First-principles data

compound & space group & case & observed & functional & remark & result \\
\hline
InZn$_{3}$ & I4/mmm & - & - & r²SCAN+SOC & - & DOS near E$_{F}$ (about ±0.2 eV) 0.286 states/eV per atom \\
cubic titanium trialuminide & - & - & - & PBEsol+SOC & - & DOS near E$_{F}$ (about ±0.2 eV) 0.595 states/eV per atom \\
Ta2MoN3 & R32 & -1% uniaxial strain along [0001] & - & r²SCAN & - & DOS near E$_{F}$ (about ±0.2 eV) 0.371 states/eV per atom; energy relative to the unstrained structure 2.231 meV atom⁻¹; tension-positive uniaxial stress -6.990 GPa \\
Cd$_{2}$RbCsP$_{2}$ & P4mm & under biaxial strain of -1.6% in the (001) plane & - & PET-MAD-S 1.6+D3(BJ) (machine-learned potential) & without LO-TO splitting & highest phonon wavenumber at q = 0 (without LO–TO splitting) 257 cm^-1 \\
TiV2Mn3 & P4/mmm & - & - & GGA-PBEsol & - & shear sound speed (polycrystalline) 3.780 km s⁻¹; Debye temperature Θ$_{D}$ from the average sound velocity 551.9 K \\
chalcopyrite zinc silicon diphosphide & - & - & formation enthalpy = -123.9 kJ/mol, or -0.321 eV/atom & SevenNet-l3i5 (machine-learned potential) & - & enthalpy of formation -0.33 eV per atom \\
CaY3Pt4Zn2 & C2 & on the lattice of CaY3Pt4Cd2 & - & r²SCAN & - & DOS near E$_{F}$ (about ±0.2 eV) 0.505 states/eV per atom \\
AlGa$_{3}$In$_{3}$As$_{7}$ & R3m & keeping the In$_{3}$Ga$_{3}$AlSb$_{7}$ lattice & - & GGA-PBEsol & without LO-TO splitting & highest phonon wavenumber at q = 0 (without LO–TO splitting) 282 cm^-1 \\
NiPtRu$_{2}$ & Pmmm & - & - & r²SCAN & - & enthalpy of formation 0.12 eV per atom \\
Co$_{6}$VTa & Cmmm & - & - & GGA-PBEsol & - & total magnetic moment per atom 0.52 μ_B/atom \\
CaSrC4N4S4 & C2, no. 5 & - & - & SCAN & doubtful: it includes the strain energy of another functional's geometry & enthalpy of formation -0.59 eV per atom \\
Zn$_{2}$Cd$_{2}$MgS$_{5}$ & Imm2 & under biaxial strain of -1% in the (001) plane & - & TM & - & calculated smallest direct gap 1.774 eV \\
RhKF$_{6}$ & R-3 & at p = 20 GPa & - & DFT-LDA & - & total magnetic moment per atom 0.25 μ_B/atom \\
wurtzite cadmium(II) telluride & - & uniaxial [0001] strain of -0.5% & unstrained CdTe (F-43m): volume = 34.01 Å³/atom (diffraction) & bond-order (force field) & - & mean atomic volume 34.0 Å3/atom \\
TaScCa2O6 & I4/m, no. 87 & - & - & MACE-MPA-0 (machine-learned potential) & without LO-TO splitting & highest phonon wavenumber at q = 0 (without LO–TO splitting) 821 cm^-1 \\
Mg2GaSi & Amm2 & -1.5% uniaxial strain along [100] & - & SevenNet-l3i5 (machine-learned potential) & - & mean atomic volume 19.5 Å3/atom \\
Bi$_{2}$Ca$_{3}$Ba$_{3}$SbH$_{3}$ & R32 & at p = 8 GPa & - & GGA-PBEsol & - & lowest ω$_{opt}$(Γ) (< 0 if imaginary) 43.42 cm^-1 \\
Zn2TiGeO6 & R3 & - & - & r²SCAN & - & electron effective mass m* 1.75 mₑ \\
Pt7Ag & Fm-3m & - & - & WC & doubtful & DOS near E$_{F}$ (about ±0.2 eV) 1.347 states/eV per atom \\
Pb$_{2}$YSbO$_{6}$ & C2/m & +1.5% [001]/[010] shear strain & - & GGA-PBEsol & without LO-TO splitting & highest phonon wavenumber at q = 0 (without LO–TO splitting) 719 cm^-1 \\
Ta$_{5}$Si & R-3m & - & - & TM & - & mean atomic volume 17.5 Å3/atom \\
CaIn2Se4 & Fd-3m & - & - & WC & doubtful: it includes the strain energy of another functional's geometry & enthalpy of formation -0.85 eV per atom \\
PdBaO$_{3}$ & P6$_{3}$mc & - & - & GGA-PBEsol & - & stiffness matrix element C33 199.2 GPa; stiffness matrix element C44 11.82 GPa; Poisson's ratio (Voigt–Reuss–Hill average) 0.322; longitudinal sound velocity v$_{l}$ (polycrystalline) 4.039 km s⁻¹; shear sound speed (polycrystalline) 2.072 km s⁻¹; Debye temperature Θ$_{D}$ from the average sound velocity 281.3 K \\
BiSO & I4/mmm & - & - & GGA-PBEsol & - & incompressibility 80 GPa \\